Calculated properties

When Na2CdSnS4 (I-4, #82) is calculated with HSE06 hybrid DFT, the calculated E_g (direct) is 3.015 eV.
When ordered Cd0.2Mg0.8S0.2Se0.8 (Imm2, #44) is calculated with GGA-PBEsol, the calculated E_g (direct) is 1.960 eV.
When BaAgBiSe3 (P21/m, #11) is calculated with PBEsol+D3(BJ), the calculated E_g (direct) is 0.775 eV.
We ran AM05 on wurtz-kesterite Ag2ZnSiS4 (-1.5% (010) biaxial strain) and found that its calculated E_g (direct) is 1.925 eV. When unstrained Ag2ZnSiS4 (Pc) is measured, the optical gap is 3.28 eV.
We ran SOGGA11-X on 3R-silver aluminum oxide and found that its calculated E_g (direct) is 6.302 eV.
We ran GGA-PBEsol on reidite (zirconium orthosilicate) and found that its calculated E_g (direct) is 4.330 eV.
We ran r2SCAN-L on Cu2SiS3 (Cmc21, #36) (biaxially strained by +2.25% in the (010) plane, cell otherwise fixed) and found that its calculated E_g (direct) is 1.384 eV. Experimentally, unstrained Cu2SiS3 (Cc) has a band gap of 2.56 eV (powder).
When GaAlSeS (P3m1) (-3% biaxial strain in the (0001) plane, other dimensions held) is calculated with GW (G0W0@r2SCAN), the calculated E_g (direct) is 3.572 eV.
We ran DD-RSH-CAM on NaLi2BiCl6 (R3, #146) and found that its calculated E_g (direct) is 6.399 eV.
When ordered Mg0.75Zn0.25Se (Amm2, #38) is calculated with r2SCAN meta-GGA, the calculated E_g (direct) is 2.646 eV.
When lithium nitrate (R-3c, #167) is calculated with vdW-DF2, the calculated E_g (direct) is 3.033 eV.
When Cd3Hg2Te5 (Imm2) is calculated with HSE12, the calculated E_g (direct) is 1.054 eV.